Calculated properties

With PBE, we obtain for ordered ZnSn₀.₅Ge₀.₅O₃ (space group R3) (remark: doubtful: it includes the strain energy of another functional's geometry) a formation energy of -1.48 eV/atom.
Calculations on MoRu₂Co (space group P4/mmm) with MACE-MPA-0 (machine-learned potential) yield a formation energy of 0.03 eV/atom.
With PBE, we obtain for Cu₃BrI₂ (space group Cm) (ordered Cm structure) a formation energy of -0.27 eV/atom.
Calculations on Ag₂HgSiTe₄ (space group I4̄2m) with PBE (remark: doubtful: it includes the strain energy of another functional's geometry) yield a formation energy of -0.12 eV/atom.
Calculations on PbHg₃S₄ (space group R3m) with MACE-MPA-0 (machine-learned potential) yield a formation energy of -0.18 eV/atom.
With PBEsol, we obtain for Ge₃HfO₈ (space group C2/m) (remark: doubtful: it includes the strain energy of another functional's geometry) a formation energy of -2.14 eV/atom.
With WC, we obtain for LaFeO3 (space group R-3c) (spins ferromagnetic) (remark: doubtful: it includes the strain energy of another functional's geometry) a formation energy of -2.45 eV/atom. When LaFeO3 (Pnma) is measured, the formation enthalpy is -1351 kJ/mol (compiled experimental thermochemistry).
With PET-OMat-S (machine-learned potential), we obtain for W3Mo4 (space group R3m) a formation energy of 0.39 eV/atom.
Calculations on Ba₂ZrNbO₆ (space group P4/mmm) with PBEsol yield a formation energy of -3.20 eV/atom.
With LDA, we obtain for NbMoS₂Se₂ (space group Pm) (remark: doubtful: it includes the strain energy of another functional's geometry) a formation energy of -1.01 eV/atom.
With r²SCAN, we obtain for ordered BaZr₀.₅Hf₀.₅O₃ (space group Fm3̄m) a formation energy of -3.63 eV/atom.
Calculations on ordered Zr₀.₅Ti₀.₅N (space group C2/m) (ordered C2/m structure) with LAK (remark: doubtful: it includes the strain energy of another functional's geometry) yield a formation energy of -1.77 eV/atom.
With rVV10, we obtain for ordered AgCl₀.₅I₀.₅ (space group Amm2) a formation energy of -0.46 eV/atom.
Calculations on ZrHf₂S₆ (space group P3̄m1) with PBE+rVV10L (remark: doubtful: it includes the strain energy of another functional's geometry) yield a formation energy of -1.64 eV/atom.
With PBEsol, we obtain for ordered Sn₀.₃₇₅Si₀.₁₂₅Ge₀.₅ (space group P4̄3m) a formation energy of 0.06 eV/atom.
With SevenNet-l3i5 (machine-learned potential), we obtain for Ti₃SiC₄ (space group P4̄3m) a formation energy of -0.13 eV/atom.
Calculations on AlBNP (space group P6̄m2) with PBE+D3(BJ) yield a formation energy of -0.46 eV/atom.
Calculations on HfSTe (space group P3m1) with r2SCAN+rVV10 (remark: doubtful: it includes the strain energy of another functional's geometry) yield a formation energy of -1.39 eV/atom.
With r²SCAN, we obtain for Ca₂ScNbO₆ (space group P4/mmm) a formation energy of -3.29 eV/atom.
With PBE, we obtain for L11 PtCu a formation energy of -0.16 eV/atom.
Calculations on PbGe₃Se₄ (space group Cm) with PBE (remark: doubtful: it includes the strain energy of another functional's geometry) yield a formation energy of -0.28 eV/atom.
Calculations on AlBN₂ (space group P3m1) with MACE-MPA-0 (machine-learned potential) (remark: doubtful: it includes the strain energy of another functional's geometry) yield a formation energy of -0.56 eV/atom.
With r2SCAN+D3(BJ)-ATM, we obtain for ZrNbCN (space group P4/mmm) (P4/mmm order with 33% unlike pairs) a formation energy of -1.24 eV/atom.
Calculations on an isolated sheet of TiSSe with PBEsol yield a formation energy of -1.11 eV/atom.